DFT results

K2GeClBr5 (I4mm, #107) / HSE06 / average electron effective mass 0.40 m_0
1T-PtSe2 (P-3m1, #164) / r²SCAN / density of states N(E) averaged over approximately EF ± 0.2 eV 0.235 states/eV per atom / mean Fermi velocity ⟨vF⟩ 4.375 10⁵ m/s
γ′-Ni3Al (Pm-3m, #221), -0.8% axial strain in the [111] direction / r²SCAN / density of states N(E) averaged over approximately EF ± 0.2 eV 0.580 states/eV per atom / mean Fermi velocity ⟨vF⟩ 3.148 10⁵ m/s / near-EF spin polarization -64.59 % / max. atomic spin moment ms 0.324 μB; vs experiment: unstrained Ni3Al (cubic Cu3Au type (L1_2), Pm-3m): ordered moment 0.075 μB (for Ni, magnetisation)
NbPt6Sn (P4/mmm, #123) / MACE-MPA-0 (machine-learned potential) / mean atomic volume 16 Å3/atom
double perovskite LiLa2NbO6 / r²SCAN / average electron effective mass 2.13 m_0
Ba2CoPtN (P4/mmm, #123) / GGA-PBEsol / unit cell dimension a 5.598 Å / unit cell dimension c 3.482 Å / mass density 8.257 g/cm^3 / average nearest-neighbor distance ⟨dNN⟩ 2.475 Å / d_min(Co–first shell) 1.741 Å / maximum distance from Co to its first-shell neighbors 1.741 Å
SrWF6 (Fm-3m, #225), Fm-3m starting geometry / r²SCAN / ΔHf -3.1 eV atom⁻¹
Sc6TeSe (Amm2, #38), +2% isotropic strain within the (001) plane / r²SCAN (remark: doubtful: the average over energy may be far from the value at the Fermi level itself, and can even change the other way) / density of states N(E) averaged over approximately EF ± 0.2 eV 1.129 states/eV per atom
Hf3Zr3CoBi2 (P-62m, #189) / r²SCAN / unit cell dimension a 7.843 Å / unit cell dimension c 3.646 Å / mass density 10.99 g/cm^3 / average nearest-neighbor distance ⟨dNN⟩ 2.824 Å / d_min(Bi–first shell) 3.026 Å / maximum distance from Bi to its first-shell neighbors 3.092 Å
HfZrPdS6 (P1), +2% biaxial strain in the (010) plane / HSE06+D3 / maximum distance from Pd to its first-shell neighbors 2.374 Å / ε⊥ (normal to the (010) plane) -3.821 %
YNiCu (Pmma, #51) / r²SCAN / density of states N(E) averaged over approximately EF ± 0.2 eV 0.624 states/eV per atom
Nb2GeAs3 (P-4m2) / HSE06 / ΔHf -0.5 eV atom⁻¹
TaWIrPt5 (Amm2) / PET-OMat-S (machine-learned potential) / incompressibility 269 GPa
ScB3N4 (P-43m, #215), P-42m ordering / r²SCAN (remark: doubtful: a label or description may not fit the structure that was computed) / E − E(P-43m ordering) 0.000 meV/atom
YRu12B6 (R-3m, #166) / GGA-PBEsol / density of states N(E) averaged over approximately EF ± 0.4 eV 0.711 states/eV per atom
WNi2 (I4/mmm), on the lattice of NbNi2 / r²SCAN / density of states N(E) averaged over approximately EF ± 0.2 eV 0.594 states/eV per atom / mean Fermi velocity ⟨vF⟩ 1.701 10⁵ m/s / C11 216.9 GPa / C12 226.8 GPa / C13 138.3 GPa / C33 401.4 GPa